Calculated properties

crystal & symmetry & case & functional & volume [Å³/atom] & expt. \\
\hline
In$_{3}$SbBi$_{2}$ & #25 & - & PBEsol & 28.7 & - \\
Co$_{2}$Cu$_{3}$ intermetallic & #166 & under biaxial strain of +3% in the (0001) plane & EAM (force field) & 12.0 & - \\
cobalt nickel silicide CoNi$_{2}$Si$_{6}$ & #164 & under biaxial strain of +1% in the (0001) plane & PBE & 13.3 & - \\
LaSbAs$_{2}$I$_{2}$ & #25 & at 4 GPa & PBE+D3(BJ) & 28.7 & - \\
PbZrO$_{3}$ (PZO) & #99 & under biaxial strain of +1.5% in the (001) plane & LAK & 15.2 & unstrained PbZrO3 (Pbam): volume 14.27 Å³/atom (100 K, diffraction) \\
Cs$_{2}$CdSe$_{2}$O$_{6}$ & #166 & under biaxial strain of +0.75% in the (10$\bar{1}$0) plane & PET-OMat-S (machine-learned potential) & 19.9 & unstrained Cs2CdSe2O6 (R-3m): volume 18.52 Å³/atom (298 K, diffraction) \\
InGaBSb$_{3}$ & #8 & uniaxial strain ∥ [010]: -1% & PET-OMat-S (machine-learned potential) & 27.4 & - \\
NaBiS$_{2}$ (sodium bismuth sulfide) & #166 & under biaxial strain of -1.5% in the (0001) plane & PET-OMAD-S (machine-learned potential) & 23.1 & - \\
WSiGe & #153 & - & r²SCAN & 14.2 & - \\
ZnS (zinc sulphide) & #186 & under biaxial strain of +0.8% in the (0001) plane & Stillinger-Weber (force field) & 19.9 & unstrained ZnS (16-layer polytype, P63mc): volume 19.78 Å³/atom (diffraction) \\
stannite copper cadmium germanium selenide & - & under biaxial strain of -1.2% in the (001) plane & PET-OMAD-S (machine-learned potential) & 22.4 & - \\
PtNi$_{5}$ intermetallic & #47 & - & PBE & 11.8 & - \\